| compound | space group | system | method | result | lab value |
|---|---|---|---|---|---|
| NbPSe | Immm | - | PET-MAD-S 1.6 (machine-learned potential) | volume 17 Å³ per atom | volume = 17.15 Å³/atom (diffraction) |
| Cd4STe3 | Pm | - | Stillinger-Weber (force field) | volume 31 Å³ per atom | - |
| Si3C2Ge | Imm2 | - | PET-OMAD-S (machine-learned potential) | shear modulus (Hill average) 106.8 GPa; Young's modulus (Hill average) 259.7 GPa; Poisson's ratio (Hill average) 0.216; Vickers hardness (empirical estimate) 16.13 GPa; longitudinal speed of sound in a polycrystal 8.770 km/s; transverse speed of sound in a polycrystal 5.281 km/s | - |
| alpha-quartz silica(0001) surface | P3_221 | 9.1 Å slab | LDA | electron affinity 4.6 eV | SiO2 (amorphous): electron affinity = 0.9 eV (298 K) |
| ScCu2GaO4 | P-3m1 | neutral gallium on the scandium site, supercell size: 32 atoms | HSE | calculated widest gap near the Fermi level 2.503 eV; calculated gap between filled and empty levels 2.503 eV | - |
| W3MoSe4Te4 | Pm | neutral Te vacancy (site 2 of 4), 24-atom cell | r²SCAN | net spin moment of the cell 0.000 μB; largest spin moment on one atom 0.000 μB | - |
| GaBN2(11-20) surface | P3m1 | 8.6 Å slab | GGA-PBEsol | electron affinity 3.1 eV | - |
| anatase hafnium oxide | I4_1/amd | -0.5% biaxial strain in the (001) plane | PBE0@PBE | calculated widest gap near the Fermi level 7.083 eV; calculated gap between filled and empty levels 7.083 eV | unstrained HfO2 (monoclinic, P21/c): band gap = 5.8 eV |
| B1 scandium arsenide | - | neutral lithium interstitial, supercell size: 32 atoms | r²SCAN | density of states within about 0.4 eV of the Fermi level 0.138 states/eV per atom | - |
| ε-Cu3Sn(100) surface | Pmmn | 8.5 Å slab | r2SCAN+rVV10 | density of states within about 0.2 eV of the Fermi level 0.315 states/eV per atom | - |
| NbWV2O8 | Cmm2 | - | GGA-PBEsol | lattice constant a 6.622 Å; lattice constant b 6.690 Å; lattice constant c 5.718 Å | - |
| SiGe | C2/m | -1% in-plane biaxial strain, (11-20)-oriented (pseudocubic {110}) | GGA-PBEsol | lattice constant a 6.721 Å; lattice constant b 3.940 Å; lattice constant c 6.713 Å | - |